Simulation summary

## PbY2I2 (P-3m1)
r²SCAN+rVV10 results
volume: 35.6 Å³/atom

## LaRuSi3 (I4mm)
r2SCAN results
volume: 18.1 Å³/atom

## KInS$_2$ (C2/c)
r2SCAN results
volume: 28.4 Å³/atom
experimental value: volume 27.91 Å³/atom (diffraction)

## LiLuAu$_2$ (Fm$\bar{3}$m)
r2SCAN results
volume: 18.9 Å³/atom

## Zr$_2$NbIn (P4/mmm)
r2SCAN results
volume: 21.3 Å³/atom

## ZrBrCl (R3m)
r²SCAN+rVV10 results
volume: 23.1 Å³/atom

## In$_3$Se$_3$Cl (P3m1)
HSE06+D3 results
volume: 27.1 Å³/atom

## YMgPd2 (Fm-3m)
r2SCAN results
volume: 18.9 Å³/atom

## Lu$_2$(CN$_2$)$_3$ (R32)
r2SCAN results
volume: 15.2 Å³/atom
experimental value: volume 15.16 Å³/atom (293 K, diffraction)

## Na9Ga25N25 (P3m1)
r2SCAN results
volume: 13.9 Å³/atom

## NaMgF3 (R3c)
r2SCAN results
volume: 11.4 Å³/atom
experimental value: NaMgF3 (Pnma): volume 11.29 Å³/atom (300 K, diffraction)

## Li2PbCl6 (R3)
r²SCAN+rVV10 results
volume: 22.6 Å³/atom

## ilmenite-type MnGeO$_3$ (R$\bar{3}$)
r²SCAN+U results
volume: 10.5 Å³/atom
experimental value: MnGeO3 (Pbca): volume 12.20 Å³/atom (diffraction)

## LaIrSiN (P4/nmm)
r2SCAN results
volume: 16.6 Å³/atom

## La3Ir4Ge16 (I4/mmm)
r2SCAN results
volume: 20.0 Å³/atom

## Li$_2$AlGe$_3$ (P$\bar{4}$m2)
r2SCAN results
volume: 18.5 Å³/atom

## LaGa$_2$I$_5$ (P2$_1$/m)
r²SCAN+rVV10 results
volume: 37.5 Å³/atom

## AuAsTe$_4$ (P2/m)
PBEsol results
volume: 26.1 Å³/atom

## MoPTe (P6$_3$/mmc)
r²SCAN+D4 results
volume: 20.9 Å³/atom

## TlMoO$_3$ (Pm$\bar{3}$m)
r2SCAN results
volume: 12.6 Å³/atom

## ordered GeI$_{0.5}$Cl$_{1.5}$ (Cm)
r2SCAN results
volume: 36.0 Å³/atom

## CdInAsS (R3m)
r²SCAN+rVV10 results
volume: 26.6 Å³/atom

## PbHfO$_3$ (Imma), spin-paired calculation
r2SCAN results
volume: 13.9 Å³/atom
experimental value: PbHfO3 (Pbam): volume 14.10 Å³/atom (100 K, diffraction)

## elpasolite Cs$_2$KVF$_6$
r²SCAN+rVV10 results
volume: 18.0 Å³/atom
experimental value: volume 18.51 Å³/atom (diffraction)